- CdCl2-type cobalt chloride, freestanding sheet, 2 layers: rev-vdW-DF2 magnetic moment 1.00 μ_B/atom
- FeNiTe [#164], freestanding sheet, 2 layers: rVV10 (remark: doubtful: differences from other cells or methods may come from unequal k-meshes, smearings or other settings) magnetic moment 0.84 μ_B/atom
- FePd2Au [#123], (110) surface plane, 5.9 Å film: rMS-RPBEl magnetic moment 1.00 μ_B/atom
- HfNb2TiO8 [Cmm2]: r2SCAN+D3(BJ) magnetic moment 0.17 μ_B/atom
- samarium nitride [#225]: PBEsol magnetic moment 2.50 μ_B/atom; vs observed: net moment 0.0175 μB/atom (roughly, with spin and orbital parts nearly cancelling)
- BaCuCrTe3 [P21/m], (010) surface, 6.3 Å film: r2SCAN magnetic moment 0.50 μ_B/atom
- CoNiCu4 [#8], (010) surface plane, 3.7 Å film: LDA magnetic moment 0.36 μ_B/atom
- Fe5Sn [#10]: PBEsol magnetic moment 1.74 μ_B/atom
- RuCo6 [#148], (10-11) surface plane, 8.3 Å film: r2SCAN+rVV10 magnetic moment 1.86 μ_B/atom
- CmO [#225]: HSE06 (remark: not the ground state) magnetic moment 3.45 μ_B/atom
- Sc3MnAl3Si2 [#189], (10-10) surface plane, 22.8 Å film: PBEsol (remark: not the ground state) magnetic moment 0.13 μ_B/atom
- CaNiO3 [I4/mcm]: vdW-DF2 magnetic moment 0.00 μ_B/atom
- FrK2CrO4 [I-42m], (100) surface, 15.9 Å film: PBEsol magnetic moment 0.12 μ_B/atom
- cesium silver iron chloride [#225], (110) surface plane, 10.7 Å film: HSE06 (remark: not the ground state) magnetic moment 0.50 μ_B/atom
- Mg2NiCoSb2 [#72]: HSE06 magnetic moment 0.30 μ_B/atom
- GdScCu8Ga2 [#115]: r2SCAN magnetic moment 0.59 μ_B/atom
- WV2O6 [P42/mnm], (100) surface, 7.0 Å film: HSE06 (remark: doubtful: the run may have ended in a false, metastable or unconverged electronic or spin state) magnetic moment 0.37 μ_B/atom
- BaFe2Si2 [I4/mmm], (100) surface, 8.1 Å film: LDA magnetic moment 0.65 μ_B/atom
- DyAl3, (111) film, about 7 Å thick, with Sc for the outermost Dy: r2SCAN+SOC (remark: doubtful) magnetic moment 0.39 μ_B/atom
- RhCo2NiAl4 [#166]: LDA magnetic moment 0.10 μ_B/atom
- VCrMnSi [#216], (110) surface plane, 6.0 Å film: r2SCAN (remark: doubtful) magnetic moment 0.94 μ_B/atom
- Ti2Pt3Zn [C2/m], (100) surface, 8.2 Å film: WC magnetic moment 0.08 μ_B/atom
- Cr3Co [#71]: r2SCAN magnetic moment 0.58 μ_B/atom
- MnIr2Ni6 [#2]: TASK (remark: not the ground state) magnetic moment 1.02 μ_B/atom